Simulation summary

SevenNet-0 (machine-learned potential) gives Sb in Fm-3m, cubic a cell volume per atom of 28 Å3/atom. Experimentally, it has a volume of 24.49 Å³/atom (diffraction). PET-OMAD-S (machine-learned potential) gives TlSe-type TlInS2 (remark: without LO-TO splitting) a top zone-centre optical mode of 329 cm-1.